DFT results

Formula  Symmetry  System  Functional  Result  experimental value
Y4Co4Ga  C2/m, No. 12  -  r2SCAN  unit-cell edge length a 10.10 angstrom; unit cell dimension b 4.080 angstrom; lattice parameter c 8.839 angstrom; ρ 6.441 g/cm3; average nearest-neighbour interatomic distance 2.533 angstrom; β angle of the conventional unit cell 110.6 °  a = 10.233, b = 4.115, c = 8.811 Å (single-crystal and powder diffraction, on the paper's own axes)
Cu6Hf2TaAs6  P-31m  +1.5% biaxial strain in the (11-20) plane  r2SCAN  unit-cell edge length a 6.779 angstrom; lattice parameter c 6.475 angstrom; ρ 8.954 g/cm3; average nearest-neighbour interatomic distance 2.466 angstrom; shortest As–X distance (X in the first shell) 2.401 angstrom; distance from As to its farthest first-shell neighbor 2.752 angstrom  -